First-principles data

Calculations on a (11-20)-oriented AlB2-type zirconium diboride surface (7.8 Å film) with SevenNet-l3i5 (machine-learned potential) yield a surface energy of 2.43 J/m².
With PBE, we obtain for Ga substituting for Sn (GaSn) in Si2GeSn in R3m, No. 160 (1 in 7) a substitution energy of -0.39 eV.
Calculations on Cd3SeS2 in Cmc21, No. 36 with LDA yield a calculated band gap of 0.66 eV.
Calculations on a (11-20)-oriented NbTaC surface in P3m1, No. 156 (4.7 Å film) with PBE yield a density of states within about 0.2 eV of the Fermi level of 0.781 states/eV per atom.
Calculations on Ga5InP3As3 in P31m, No. 157 with GFN1-xTB (tight binding) yield a volume of 23.4 Å³ per atom.
Calculations on a (100)-oriented nickel monosilicide surface in Pmmn, No. 59 (10.4 Å film) with PET-OMat-S (machine-learned potential) yield a surface energy of 1.60 J/m².
With PBEsol+D3(BJ), we obtain for In substituting for Mg (site 2 of 3) in MgSnO2 in Pm (1 in 6) a calculated gap between filled and empty levels of 0.000 eV.
With PBEsol, we obtain for C substituting for N (CN) in Sc3NTe3 in P-62m, No. 189 (1 in 4) a density of states within about 0.4 eV of the Fermi level of 0.219 states/eV per atom.
Calculations on a thin (11-20)-oriented layer of titanium (about 7 Å thick, with Al for the outermost Ti) with PBEsol yield a work function of 4.26 eV.
With HSE06@PBE, we obtain for a 2D sheet of orthorhombic tin selenide in Pnma, No. 62 (1 layer) a calculated band gap of 1.55 eV. In experiments on SnSe (alpha phase, Pnma), the band gap is 1.4 eV (few layers, film, 6 layers, 4.2 K, scanning tunneling spectroscopy).
Calculations on a neutral native Ga interstitial (Ga_i) in Ga8Se5S3 in P3m1, No. 156 (48-atom cell, from the pure elements) with MACE-MPA-0+D3(BJ) (machine-learned potential) yield a defect formation energy of 0.69 eV.
With PBE, we obtain for a 2D sheet of antimony telluride (under -2% of biaxial strain in its plane) a calculated widest gap near the Fermi level of 0.802 eV and a calculated gap between filled and empty levels of 0.802 eV.